Calculated properties

crystal & space group & case & theory & remark & result & lab value \\
\hline
CNb$_2$S$_2$ & - & atomically thin sheet, uniaxial Δa/a$_0$ = +3% at fixed transverse dimensions, with a the shortest lattice vector & LDA & - & near-Fermi-level density of states (DOS, window half-width ≈ 0.2 eV) 0.297 states/eV per atom; total energy per atom referenced to zero strain 10.58 meV/atom; σ$_{2D}$ (uniaxial, tensile positive) 6.419 N/m & - \\
Sc2InGaO6 & R32 & R32 order with 100% unlike pairs & optB88-vdW & - & average electron effective mass 0.39 m_0 & - \\
LaAlO3 & Imma & - & PBEsol & - & unit-cell parameter a 5.339 Å; b-axis length 7.538 Å; c 5.362 Å; crystallographic density D$_x$ 6.583 g/cm3; mean nearest-neighbor separation 2.010 Å; min. Al–1NN distance 1.899 Å & LaAlO3 (perovskite, R-3c): density 6.532 g/cm³ (from unit-cell volume) \\
YHfCoNi & Pmc21 & +0.8% uniaxial strain along [100] & SCAN & - & near-Fermi-level density of states (DOS, window half-width ≈ 0.2 eV) 0.723 states/eV per atom & - \\
tetragonal ordered Ga$_{0.4}$Al$_{0.6}$P & I$\bar{4}$m2, No. 119 & - & PBE & - & unit-cell parameter a 3.896 Å; c 27.48 Å; crystallographic density D$_x$ 2.987 g/cm3; mean nearest-neighbor separation 2.383 Å; min. Al–1NN distance 2.380 Å; d$_{max}$ from Al to its first coordination shell 2.384 Å & - \\
LaAs & P63/mmc & started as wurtzite & RPBE & - & volume per atom 37 Å³/atom & LaAs (Fm-3m): volume 28.72 Å³/atom (diffraction) \\
trigonal ordered Mg$_{0.5}$Zn$_{0.5}$O & P3m1, No. 156 & - & LDA & - & volume per atom 12 Å³/atom & - \\
Ga3PAsSb & P3m1 & - & PBE & without LO-TO splitting & highest phonon wavenumber at q = 0 (without LO–TO splitting) 319 1/cm & - \\
beta-GaSe & - & -1.2% (0001) biaxial strain & PBE+D3(BJ) & doubtful & average electron effective mass 0.34 m_0 & unstrained GaSe (hexagonal, P63/mmc): electron mass 1.6 m_e (along c) \\
tetragonal indium gold antimonide InAu$_2$Sb$_2$ & I4/mmm, No. 139 & - & PBE & - & near-Fermi-level density of states (DOS, window half-width ≈ 0.2 eV) 0.354 states/eV per atom & - \\
hexagonal O$_2$Si & P6$_3$22, No. 182 & -1.2% (10$\bar{1}$0) biaxial strain & SevenNet-0+D3(BJ) (machine-learned potential) & - & volume per atom 15 Å³/atom & unstrained O2Si (P3221): volume 12.58 Å³/atom (298 K, diffraction) \\
rhombohedral CGeSeSn & R3m, No. 160 & external pressure of 2 GPa & SCAN & - & near-Fermi-level density of states (DOS, window half-width ≈ 0.2 eV) 0.361 states/eV per atom; average Fermi velocity 7.899 10⁵ m/s & - \\
NiAs-type MoN & P63/mmc & -1.2% uniaxial strain along [0001] & PBE & - & volume per atom 10 Å³/atom & unstrained MoN (P63mc): volume 10.01 Å³/atom (diffraction) \\
tetragonal AlZn intermetallic & P4/mmm, No. 123 & - & PBE & - & volume per atom 16 Å³/atom & - \\
PbCl2-type F$_2$Sr & - & sheared by +3.6% between the [001] and [010] axes & LDA & - & calculated E$_g$ 6.6 eV & - \\
ZrTiSi2 & Pmmn & at 4 GPa & PBEsol & - & unit-cell parameter a 3.650 Å; b-axis length 7.391 Å; c 4.664 Å; crystallographic density D$_x$ 5.154 g/cm3; mean nearest-neighbor separation 2.588 Å; min. Zr–1NN distance 2.718 Å & - \\
β-Cu$_2$HgI$_4$ & - & -1.2% (100) biaxial strain & r2SCAN & - & c 12.47 Å; crystallographic density D$_x$ 5.996 g/cm3; mean nearest-neighbor separation 2.643 Å; min. I–1NN distance 2.609 Å; d$_{max}$ from I to its first coordination shell 2.847 Å; (100) out-of-plane strain 1.384 % & unstrained Cu2HgI4 (I-42m): a = 6.067, c = 12.227 Å (298 K, powder neutron diffraction); unstrained Cu2HgI4 (tetragonal (red), I-42m): density 6.116 g/cm³ \\
tetragonal ordered PbZr$_{0.5}$Hf$_{0.5}$O$_3$ & P4/mmm, No. 123 & - & PBEsol & - & calculated E$_g$ 2.4 eV & - \\
α-N$_3$Na & - & external pressure of 4.5 GPa & GW (G₀W₀@PBE) & - & calculated E$_g$ 7.8 eV & - \\
orthorhombic barium calcium arsenide Ba$_2$CaAs$_2$ & Cmc2$_1$, No. 36 & +2.4% (001) biaxial strain & PBEsol & - & unit-cell parameter a 4.824 Å; b-axis length 18.25 Å; c 8.028 Å; crystallographic density D$_x$ 4.366 g/cm3; mean nearest-neighbor separation 3.048 Å; min. Ca–1NN distance 2.895 Å & - \\
Pb2HfSnO6 & P4/m & - & SevenNet-0 (machine-learned potential) & - & Hill-averaged shear modulus G$_H$ 77.54 GPa; Young's modulus (Voigt–Reuss–Hill average) 199.7 GPa; elastic stiffness constant C$_{11}$ 235.2 GPa; elastic stiffness constant C$_{12}$ 105.4 GPa; elastic stiffness constant C$_{13}$ 109.8 GPa; elastic stiffness constant C$_{33}$ 302.6 GPa & - \\
Li2HfWO6 & R3 & on the lattice of Li2TiWO6 & HSEsol & - & calculated E$_g$ 4.5 eV & - \\
CuInBr4 & C2/m & at 2 GPa & PBE+D3(BJ) & - & volume per atom 25 Å³/atom & - \\
orthorhombic V$_3$Mn$_2$Ga$_6$ intermetallic & Pmmn, No. 59 & - & PBE & - & formation energy from the elements -0.1 eV per atom & - \\
cubic TaAl intermetallic & Pm$\bar{3}$m, No. 221 & - & PBEsol & - & volume per atom 16 Å³/atom & - \\
orthorhombic thorium cerium oxide Th$_2$CeO$_6$ & Immm, No. 71 & uniaxial strain ∥ [001]: +0.8% & r²SCAN+D4 & - & calculated E$_g$ 2.2 eV & - \\
TiTaAl4 & Amm2 & -1% uniaxial strain along [010] & PBEsol & - & near-Fermi-level density of states (DOS, window half-width ≈ 0.2 eV) 0.419 states/eV per atom; total energy per atom referenced to zero strain 0.887 meV/atom; uniaxial stress σ (positive in tension) -1.775 GPa & - \\
ReWS$_2$Se$_2$ & P-6m2, No. 187 & uniaxially strained by -2% along [1-100] & PBE+D3(BJ) & - & unit-cell parameter a 3.107 Å; c 12.70 Å; crystallographic density D$_x$ 9.160 g/cm3; mean nearest-neighbor separation 2.462 Å; min. W–1NN distance 2.395 Å; d$_{max}$ from W to its first coordination shell 2.409 Å & - \\
rock-salt BrNa & - & -1.5% (111) biaxial strain & PBE & - & unit-cell parameter a 5.987 Å; crystallographic density D$_x$ 3.186 g/cm3; mean nearest-neighbor separation 2.994 Å; min. Na–1NN distance 2.994 Å; d$_{max}$ from Na to its first coordination shell 2.994 Å; (111) out-of-plane strain 1.234 % & unstrained BrNa (Fm-3m): a = 5.97 Å; unstrained BrNa (NaCl type, Fm-3m): density 3.21 g/cm³ \\
TmYAg2 & Fm-3m & -0.75% biaxial strain in the (111) plane & MACE-MPA-0 (machine-learned potential) & - & total energy per atom referenced to zero strain 1.059 meV/atom; average in-plane normal stress (+ tensile, − compressive) -0.956 GPa & - \\
rhombohedral ordered AlTe$_{0.5}$Se$_{0.5}$ & R3m, No. 160 & - & LDA & - & hole effective mass (harmonic mean over directions) 0.305 m_0; Hill-averaged shear modulus G$_H$ 16.80 GPa; Young's modulus (Voigt–Reuss–Hill average) 42.22 GPa; elastic stiffness constant C$_{11}$ 86.97 GPa; elastic stiffness constant C$_{12}$ 22.51 GPa & - \\
monoclinic Fe$_2$O$_7$Si$_2$ & C2/c, No. 15 & - & PBE+U & - & formation energy from the elements -2.5 eV per atom & - \\